DFT results

Calculations on LiCrO2 (lithium chromium oxide) (C2/m) ((001)-plane biaxial strain: -1.5%) with GGA-PBEsol yield a unit-cell parameter a of 4.780 Å, a lattice parameter b of 2.861 Å, a c of 5.113 Å, a mass density of 4.554 g/cm^3, a mean nearest-neighbour (NN) spacing of 1.991 Å and a shortest bond length from O to its first coordination sphere of 1.973 Å.

Calculations on Cd3Zn3TeS3Se2 (Cm) with r²SCAN yield a unit-cell parameter a of 17.99 Å, a lattice parameter b of 4.129 Å, a c of 8.270 Å, a mass density of 5.086 g/cm^3, a mean nearest-neighbour (NN) spacing of 2.439 Å and a cell angle beta (conventional cell) of 103.4 °.

With r²SCAN+D3(BJ), we obtain for Hf2 S4 Sn1 Te2 (P3m1) ((0001)-plane biaxial strain: -1.6%) a unit-cell parameter a of 3.688 Å, a c of 18.90 Å, a mass density of 6.409 g/cm^3, a mean nearest-neighbour (NN) spacing of 2.620 Å, a shortest bond length from S to its first coordination sphere of 2.511 Å and a maximum distance from S to its first-shell neighbors of 2.583 Å.

Calculations on Co1 H6 Li1 Na2 (Fm-3m) with GGA-PBEsol yield a unit-cell parameter a of 6.975 Å, a mass density of 2.308 g/cm^3 and a mean nearest-neighbour (NN) spacing of 1.768 Å.

Calculations on As2 Hf3 Sb2 Zr1 (P-3m1) with r²SCAN yield a unit-cell parameter a of 3.907 Å, a c of 26.38 Å, a mass density of 9.715 g/cm^3, a mean nearest-neighbour (NN) spacing of 2.727 Å, a shortest bond length from Sb to its first coordination sphere of 2.926 Å and a maximum distance from Sb to its first-shell neighbors of 2.962 Å.

Calculations on CaIn2O4 (Fd-3m) with HSE yield a unit-cell parameter a of 9.283 Å, a mass density of 5.542 g/cm^3 and a mean nearest-neighbour (NN) spacing of 2.202 Å.

Calculations on LaSn2BiO6 (R-3) with r²SCAN yield a unit-cell parameter a of 6.421 Å, a c of 14.01 Å, a mass density of 6.785 g/cm^3 and a mean nearest-neighbour (NN) spacing of 2.177 Å.

Calculations on rock-salt mercuric oxide (Fm-3m) (at 4 gigapascals) with r²SCAN yield a unit-cell parameter a of 4.831 Å, a mass density of 12.76 g/cm^3, a mean nearest-neighbour (NN) spacing of 2.415 Å, a shortest bond length from Hg to its first coordination sphere of 2.415 Å, a maximum distance from Hg to its first-shell neighbors of 2.415 Å and a ΔV/V_0 of -2.711 %. Measurements on HgO (montroydite, Pnma) at ambient pressure find a density of 11.21 g/cm³ (298 K, X-ray density).

Calculations on Mg1 Pd2 Zr1 (Cmmm) ((100)-plane biaxial strain: +1.5%) with r²SCAN yield a unit-cell parameter a of 6.557 Å, a lattice parameter b of 13.87 Å, a c of 3.071 Å, a mass density of 7.812 g/cm^3, a mean nearest-neighbour (NN) spacing of 2.824 Å and a shortest bond length from Zr to its first coordination sphere of 2.849 Å.

With GGA-PBEsol, we obtain for Cu1 Ni3 (I4/mmm) a unit-cell parameter a of 3.486 Å, a c of 13.93 Å, a mass density of 9.402 g/cm^3 and a mean nearest-neighbour (NN) spacing of 2.463 Å.

With r²SCAN, we obtain for Mo2W2PdPt7 (Pmm2) (-1.5% biaxial strain in the (001) plane) a unit-cell parameter a of 2.724 Å, a lattice parameter b of 3.903 Å, a c of 16.78 Å, a mass density of 18.91 g/cm^3, a mean nearest-neighbour (NN) spacing of 2.723 Å and a shortest bond length from Pt to its first coordination sphere of 2.722 Å.

With r²SCAN, we obtain for As4 Ca1 Ir4 La1 (P4/mmm) a unit-cell parameter a of 4.044 Å, a c of 11.86 Å, a mass density of 10.69 g/cm^3, a mean nearest-neighbour (NN) spacing of 2.619 Å, a shortest bond length from Ca to its first coordination sphere of 3.244 Å and a maximum distance from Ca to its first-shell neighbors of 3.558 Å.

With r²SCAN, we obtain for MoCl3 (molybdenum trichloride) (Pm-3m) (at 1 gigapascals) a unit-cell parameter a of 4.751 Å, a mass density of 3.133 g/cm^3, a mean nearest-neighbour (NN) spacing of 2.375 Å, a shortest bond length from Mo to its first coordination sphere of 2.375 Å, a maximum distance from Mo to its first-shell neighbors of 2.375 Å and a ΔV/V_0 of -1.514 %. In experiments on MoCl3 (monoclinic) at ambient pressure, the density is 3.74 g/cm³ (298 K).

Calculations on Mo1 O4 Zn2 (C2/c) (-1.2% axial strain in the [010] direction) with r²SCAN yield a unit-cell parameter a of 7.877 Å, a lattice parameter b of 10.79 Å, a c of 4.799 Å, a mass density of 5.229 g/cm^3, a mean nearest-neighbour (NN) spacing of 1.864 Å and a shortest bond length from Mo to its first coordination sphere of 1.772 Å.

Calculations on Ba2MnPtN (P4/mmm) (at 4 GPa) with r²SCAN yield a unit-cell parameter a of 5.530 Å, a c of 3.757 Å, a mass density of 7.787 g/cm^3, a mean nearest-neighbour (NN) spacing of 2.526 Å and an average distance from the Mn site to its 2 nearest neighbors of 1.878 Å.

With GGA-PBEsol, we obtain for Cu2SnS3 (dicopper tin trisulfide) (Cc) a unit-cell parameter a of 6.595 Å, a lattice parameter b of 11.42 Å, a c of 6.620 Å, a mass density of 4.839 g/cm^3, a mean nearest-neighbour (NN) spacing of 2.295 Å and a cell angle beta (conventional cell) of 109.7 °. Experiment gives Cu2SnS3 (Cc) a = 6.653, b = 11.537, c = 6.665 Å (single crystal, single-crystal X-ray diffraction, on the paper's own axes) and a density of 4.708 g/cm³ (monoclinic, X-ray density).

With HSE, we obtain for AlAu3O6 (C2/m) (-0.5% uniaxial strain along [010]) a unit-cell parameter a of 9.120 Å, a lattice parameter b of 6.070 Å, a c of 4.418 Å, a mass density of 9.694 g/cm^3, a mean nearest-neighbour (NN) spacing of 1.926 Å and a shortest bond length from Al to its first coordination sphere of 1.883 Å.

Calculations on As1 Ba1 Sb1 (P2_1/m) (-1% axial strain in the [001] direction) with r²SCAN yield a unit-cell parameter a of 4.681 Å, a lattice parameter b of 4.338 Å, a c of 9.858 Å, a mass density of 5.655 g/cm^3, a mean nearest-neighbour (NN) spacing of 2.955 Å and a shortest bond length from Sb to its first coordination sphere of 2.898 Å.

Calculations on Ta3SiC (Cmcm) with r²SCAN yield a unit-cell parameter a of 3.316 Å, a lattice parameter b of 10.41 Å, a c of 8.202 Å, a mass density of 13.67 g/cm^3 and a mean nearest-neighbour (NN) spacing of 2.259 Å.

With rVV10, we obtain for C10H16N2O8Pd (P1) (at 1 gigapascals) a unit-cell parameter a of 4.739 Å, a lattice parameter b of 5.053 Å, a c of 13.33 Å, a mass density of 2.186 g/cm^3, a mean nearest-neighbour (NN) spacing of 1.148 Å and a shortest bond length from C to its first coordination sphere of 1.096 Å. Experiment gives C10H16N2O8Pd (P1) a = 4.886, b = 5.16, c = 13.365 Å (single crystal, 200 K, single-crystal X-ray diffraction, on the paper's own axes).

With GGA-PBEsol, we obtain for O3 Pb1 Ru1 (Pnma) (at 6 gigapascals) (remark: doubtful: the cells may differ in a second way, such as a distortion that only some of them made, so their differences needn't come from the stated change) a unit-cell parameter a of 5.467 Å, a lattice parameter b of 7.713 Å, a c of 5.549 Å, a shortest bond length from Pb to its first coordination sphere of 2.409 Å and a maximum distance from Pb to its first-shell neighbors of 2.618 Å.

Calculations on Cd1 S1 Sn1 Te1 (Cm) (at 4.5 gigapascals) with GGA-PBEsol yield a unit-cell parameter a of 13.85 Å, a lattice parameter b of 8.143 Å, a c of 8.042 Å, a mass density of 6.927 g/cm^3, a mean nearest-neighbour (NN) spacing of 2.777 Å and a shortest bond length from S to its first coordination sphere of 2.665 Å.

Calculations on Hg1 Te3 Zn2 (Imm2) with GGA-PBEsol yield a unit-cell parameter a of 4.387 Å, a lattice parameter b of 13.16 Å, a c of 6.226 Å, a mass density of 6.597 g/cm^3 and a mean nearest-neighbour (NN) spacing of 2.657 Å.

With r²SCAN, we obtain for Cu1 Ni1 Rh8 (P4/mmm) a unit-cell parameter a of 2.688 Å, a c of 18.38 Å, a mass density of 11.82 g/cm^3, a mean nearest-neighbour (NN) spacing of 2.624 Å, a shortest bond length from Rh to its first coordination sphere of 2.557 Å and a maximum distance from Rh to its first-shell neighbors of 2.693 Å.

With r²SCAN, we obtain for HfGe2 (hafnium digermanide) (Cmcm) (-1.5% axial strain in the [100] direction) a unit-cell parameter a of 3.725 Å, a lattice parameter b of 15.10 Å, a c of 3.757 Å, a mass density of 10.18 g/cm^3, a mean nearest-neighbour (NN) spacing of 2.657 Å and a shortest bond length from Hf to its first coordination sphere of 2.744 Å. In experiments on HfGe2 (Cmcm), a = 3.793 Å (polycrystal, powder X-ray diffraction, on the paper's own axes).

With r²SCAN, we obtain for C1 N3 Nb3 Ti1 (R3m) a unit-cell parameter a of 3.109 Å, a c of 30.46 Å, a mass density of 7.437 g/cm^3, a mean nearest-neighbour (NN) spacing of 2.161 Å, a shortest bond length from Ti to its first coordination sphere of 2.089 Å and a maximum distance from Ti to its first-shell neighbors of 2.201 Å.

Calculations on Cr1 Pd2 (P2_1/m) with GGA-PBEsol yield a unit-cell parameter a of 3.760 Å, a lattice parameter b of 3.907 Å, a c of 6.032 Å, a mass density of 10.44 g/cm^3, a mean nearest-neighbour (NN) spacing of 2.642 Å and a cell angle beta (conventional cell) of 108.0 °.

With r²SCAN, we obtain for Ag2 Al1 Ga1 Se4 (I-4) ((001)-plane biaxial strain: -0.8%) a unit-cell parameter a of 5.957 Å, a c of 11.09 Å, a mass density of 5.302 g/cm^3, a mean nearest-neighbour (NN) spacing of 2.461 Å, a shortest bond length from Ga to its first coordination sphere of 2.419 Å and a maximum distance from Ga to its first-shell neighbors of 2.419 Å.

Calculations on Fe2Ir4Ni3 (C2/m) with GGA-PBEsol (remark: not the ground state) yield a unit-cell parameter a of 8.009 Å, a lattice parameter b of 3.696 Å, a c of 7.723 Å, a mass density of 15.97 g/cm^3, a mean nearest-neighbour (NN) spacing of 2.541 Å and a cell angle beta (conventional cell) of 106.0 °.

With r²SCAN, we obtain for Hf2Mn3Ga (R-3m) (at 5 GPa) a unit-cell parameter a of 4.837 Å, a c of 12.38 Å, a mass density of 11.75 g/cm^3, a mean nearest-neighbour (NN) spacing of 2.568 Å, a shortest bond length from Ga to its first coordination sphere of 2.491 Å and a maximum distance from Ga to its first-shell neighbors of 2.491 Å.

Calculations on BaLa2O4 (Cmcm) (+1.5% uniaxial strain along [100]) with r²SCAN yield a unit-cell parameter a of 3.683 Å, a lattice parameter b of 11.98 Å, a c of 11.74 Å, a mass density of 6.147 g/cm^3, a mean nearest-neighbour (NN) spacing of 2.445 Å and a shortest bond length from La to its first coordination sphere of 2.358 Å.

Calculations on Ga7 N2 P5 (I-4m2) with r²SCAN yield a unit-cell parameter a of 3.682 Å, a c of 35.92 Å, a mass density of 4.575 g/cm^3 and a mean nearest-neighbour (NN) spacing of 2.216 Å.